Simulation summary

Compound	Space group	Case	Functional	Remark	Result	experiment
Sr3Lu4O9	R3	neutral Lu vacancy (site 4 of 4), 32-atom cell	DD-PBE0	-	calculated widest band gap in the vicinity of the Fermi level 4.247 eV; calculated HOMO-LUMO gap 0.551 eV; total magnetic moment per cell 3 μB; largest on-site spin moment 0.579 μB	-
Ag₂SiS₃	Cc	Cd incorporated on the Ag sublattice (Cd(Ag)) (site 1 of 2), substitution level 1/12	HSE12	-	calculated widest band gap in the vicinity of the Fermi level 1.442 eV; calculated HOMO-LUMO gap 0.898 eV; total magnetic moment per cell 0.999 μB; largest on-site spin moment 0.200 μB	-
SnGe2Si5	I-42m	-	HSE06 hybrid DFT	-	calculated widest band gap in the vicinity of the Fermi level 1.050 eV; calculated HOMO-LUMO gap 1.050 eV	-
KCuBi2S4	P21	-	GGA-PBEsol	-	calculated widest band gap in the vicinity of the Fermi level 0.590 eV; calculated HOMO-LUMO gap 0.590 eV	-
Be2HgZnTe4	P3m1	Bi substituting for Te (next to 1 Be and 3 Zn), 1 in 16	HSE06 hybrid DFT	-	calculated widest band gap in the vicinity of the Fermi level 1.194 eV; calculated HOMO-LUMO gap 0.000 eV	-
perovskite KZnF₃	Pm3̄m	-	r2SCAN+D4	-	calculated widest band gap in the vicinity of the Fermi level 4.563 eV; calculated HOMO-LUMO gap 4.563 eV	-
Cu2HgSiS2Te2	C2	Ag substituting for Cu, 1 in 8	HSE06 hybrid DFT	-	calculated widest band gap in the vicinity of the Fermi level 1.086 eV; calculated HOMO-LUMO gap 1.086 eV	-
GeS₂	I4̄2d	-	DD-RSH-CAM	-	calculated widest band gap in the vicinity of the Fermi level 4.338 eV; calculated HOMO-LUMO gap 4.338 eV	GeS2 (phase not stated): band gap = 3.4 eV
Bi₆TeO₁₂	R3̄	S incorporated on the O sublattice (S(O)) (next to 1 Te), substitution level 1/24	B3LYP	-	calculated widest band gap in the vicinity of the Fermi level 3.669 eV; calculated HOMO-LUMO gap 3.669 eV	-
BaSr₂S₃	P3̄m1	-	HSE06 hybrid DFT	-	calculated widest band gap in the vicinity of the Fermi level 3.258 eV; calculated HOMO-LUMO gap 3.258 eV	-
ZnAs₂	I4₁22	neutral H in an interstitial position (Hᵢ), supercell size: 24 atoms	AM05	-	calculated widest band gap in the vicinity of the Fermi level 0.251 eV; calculated HOMO-LUMO gap 0.000 eV	undoped ZnAs2 (P21/c): band gap = 0.92 eV
ordered W₀.₅Mo₀.₅S₂	P6̄m2	neutral S-on-W antisite (S(W)), supercell size: 24 atoms	HSE06+D3(BJ)	doubtful	calculated widest band gap in the vicinity of the Fermi level 0.351 eV	undoped W0.5Mo0.5S2 (alloy, P63/mmc): band gap = 1.4 eV (photoluminescence at ambient conditions)